Computed values

formula, symmetry, theory, volume [Å3/atom], experiment
GaIr3La2Si4, #115, r2SCAN meta-GGA, 18.0, -
AuAgSe, #9, r2SCAN+rVV10, 24.7, -
TaSrO2N, #9, r2SCAN meta-GGA, 13.1, -
In3La, #194, r2SCAN meta-GGA, 27.0, -
Mo3Na2Te3O16, #5, r2SCAN meta-GGA, 14.1, "volume = 14.07 Å³/atom (293 K, diffraction)"
AlCoTa, #189, r2SCAN meta-GGA, 14.2, -
NaUZrSe4, Imma, r2SCAN+rVV10, 28.5, -
AlNi2Mg3La2, #8, r2SCAN meta-GGA, 21.4, -
NaCrCO7S, #4, r2SCAN+U, 12.6, -
Ba2Cu4GeSb3, P-4m2, r2SCAN meta-GGA, 22.7, -
Ga2Ni, #139, r2SCAN meta-GGA, 14.8, -
ReDy3O7, #20, r2SCAN meta-GGA, 13.1, volume = 13.35 Å³/atom (diffraction)
GaZnAg5, #123, r2SCAN meta-GGA, 17.6, -
CaYAgTe3, Cmcm, r2SCAN+rVV10, 29.2, -
K8P2Po, Immm, r2SCAN+rVV10, 34.5, -
MgCa2Cl6, #12, r2SCAN+rVV10, 25.9, -
NdTeF, #129, r2SCAN meta-GGA, 22.4, -
La8SiP3Cl4, #166, r2SCAN+rVV10, 27.0, -
AgCu2Zr2, #127, r2SCAN meta-GGA, 17.3, -
InRh2Ca, #225, r2SCAN meta-GGA, 17.6, -
Ga2Cu6Mn, #12, r2SCAN meta-GGA, 13.1, -
HgAgY2, #225, r2SCAN meta-GGA, 24.6, -
Ga3V5, #119, r2SCAN meta-GGA, 13.6, -
K6H2I3Cl, #12, r2SCAN+rVV10, 34.1, -
Au2K8O3, #12, r2SCAN+rVV10, 31.1, -
UTl6O12, #148, r2SCAN meta-GGA, 14.2, -
Pb8InRb5, #166, r2SCAN meta-GGA, 40.3, -
Ba2As2O7, #2, r2SCAN meta-GGA, 16.6, -
Rh4MgSc, #216, r2SCAN meta-GGA, 16.0, -
BaP2, #12, r2SCAN+rVV10, 31.9, -
KH2S4, P1, r2SCAN+rVV10, 21.1, -
Zn6Y2Ge3, #189, r2SCAN meta-GGA, 17.8, -